Computed values

PBEsol run on HgZn5S4Te2 (R3, rhombohedral), sheared by +1.5% between the [11-20] and [0001] axes finished: calculated band-gap energy = 0.6 eV
PBEsol run on ordered LiAlS0.5Se1.5 (C2, monoclinic) finished: average volume per atom = 22 Å³/atom
rVV10 run on PSeCl (P3m1, trigonal) finished: orientationally averaged effective hole mass (harmonic average) = 0.650 m0, GH = 20.08 GPa, polycrystalline Young's modulus (Hill) = 50.87 GPa, elastic stiffness c11 = 93.78 GPa, elastic stiffness c12 = 28.90 GPa
EV93 run on ordered Sc2Se1.5S0.5Te (C2, monoclinic) finished: calculated Eg (direct) = 1.300 eV
PET-OMAD-S (machine-learned potential) run on ordered MgGe2Te0.5SSe1.5 (Cm, monoclinic) finished: average volume per atom = 21 Å³/atom
PBEsol run on CuIrSnS4 (Imma, orthorhombic) finished: formation enthalpy = -0.5 eV/atom
PBEsol run on Mg2Pt (C2/c) (remark: without LO-TO splitting) finished: top zone-centre optical mode = 371 cm^-1
r2SCAN-L run on ZnYSn2 (P4/mmm, tetragonal) finished: average volume per atom = 23 Å³/atom
r²SCAN run on PbGeTe4 (I422, tetragonal) finished: average volume per atom = 31 Å³/atom
PBEsol run on CaMg2NP (P4/mmm) (remark: doubtful: the gap is so narrow that the bands may be inverted) finished: CBM effective mass = 0.05 m0
HSE06 run on ZnCd2Se3 (P3m1, trigonal), -3% uniaxial deformation along [0001], cell otherwise fixed finished: calculated band-gap energy = 1.7 eV [observed: unstrained ZnCd2Se3 (alloy, P63mc): band gap 1.99 eV (295 K, photoluminescence)]
MS0 run on ZrSnTe (P4/nmm, tetragonal) finished: D(E) averaged from about 0.2 eV below to about 0.2 eV above EF = 0.242 states/eV per atom
r²SCAN run on PtNiAl2 (I-4m2, tetragonal) finished: formation enthalpy = -0.8 eV/atom
MACE-MPA-0 (machine-learned potential) run on BeMgZn2Te4 (P-42m, tetragonal) finished: K0 = 48 GPa
HSE06 run on ZnSn2C3N6 (C2/m, monoclinic), at p = 16 GPa finished: lattice parameter a = 5.475 angstrom, lattice constant b = 10.86 angstrom, c = 5.231 angstrom, ρ_calc = 4.952 g/cm³, mean nearest-neighbor separation = 1.472 angstrom, average nearest-neighbor distance at the 6-coordinate Sn site = 2.441 angstrom
MS2 run on ZnN (F-43m, cubic) finished: calculated band-gap energy = 0.0 eV